| formula | symmetry | system | functional | remark | calculated bandgap energy [eV] | experiment |
|---|---|---|---|---|---|---|
| Ca3In2 | P4/mbm | - | PBE | - | 0.00 | - |
| orthorhombic S₃TaTl | Pnma | +2.25% uniaxial deformation along [100] | PBE0@PBE | - | 1.98 | unstrained S3TaTl (chain structure of edge-sharing double octahedra, Pnma): band gap = 0.78 eV (powder, optical measurement) |
| MgO₃Ti perovskite | Pnma | - | r2SCAN | - | 2.88 | MgO3Ti (geikielite, R-3): band gap = 3.7 eV |
| A-type Nd₂O₃ | - | - | PW91 | doubtful | 0.00 | band gap = 4.6 eV |